{"compound": "NiPS₄", "space_group": "C2/m", "method": "r2SCAN+rVV10", "net spin moment [μB per atom]": 0.2}
{"compound": "SbVS₄", "space_group": "P6̄m2", "method": "PBE+D3(BJ)", "net spin moment [μB per atom]": 0.1}
{"compound": "Fe₃CoNi₂", "space_group": "Pmmm", "system": "under an applied pressure of 2.5 GPa", "method": "PBE", "net spin moment [μB per atom]": 1.8}
{"compound": "Mg₂MnVF₁₀", "space_group": "P2₁/c", "method": "PBE+U", "net spin moment [μB per atom]": 0.0}
{"compound": "Co3O4", "space_group": "Fd-3m", "method": "r²SCAN", "net spin moment [μB per atom]": 0.7}
{"compound": "VO₂(B)", "space_group": "C2/m", "system": "sheared by +6.75% between the [010] and [100] axes", "method": "LDA", "net spin moment [μB per atom]": 0.3}
{"compound": "MnHg3", "space_group": "P4/mmm", "method": "PBE", "net spin moment [μB per atom]": 0.0}
{"compound": "K₃Mn₂O₂F₇", "space_group": "C2/c", "method": "r²SCAN", "net spin moment [μB per atom]": 0.4}
{"compound": "MnVS₄", "space_group": "Cmmm", "method": "PBE", "remark": "doubtful", "net spin moment [μB per atom]": 0.4}
{"compound": "MnFe2Co2", "space_group": "Imm2", "method": "PBEsol", "remark": "doubtful", "net spin moment [μB per atom]": 0.7}
{"compound": "K₂OsCl₃Br₃", "space_group": "Fmm2", "method": "PBE", "net spin moment [μB per atom]": 0.2}
{"compound": "rocksalt NdS", "system": "uniaxial strain ∥ [001]: -2.4%", "method": "PBEsol", "net spin moment [μB per atom]": 1.9}
{"compound": "olivine LiCoPO₄", "system": "uniaxial strain ∥ [010]: +3%", "method": "PBE", "net spin moment [μB per atom]": 0.4, "expt.": "unstrained LiCoPO4 (olivine, orthorhombic, Pnma): saturation moment per atom 0.5143 μB (along b, pulsed-field magnetization)"}
{"compound": "Fe2GaB2", "space_group": "P63/mmc", "method": "PBE", "net spin moment [μB per atom]": 0.5}
{"compound": "YBiCr₂O₆", "space_group": "R3", "method": "PBE", "net spin moment [μB per atom]": 0.6}
{"compound": "FeCoC₂O₆", "space_group": "R3̄", "system": "(0001)-plane biaxial strain: -2.4%, cell clamped out of plane", "method": "LDA", "remark": "doubtful", "net spin moment [μB per atom]": 0.6}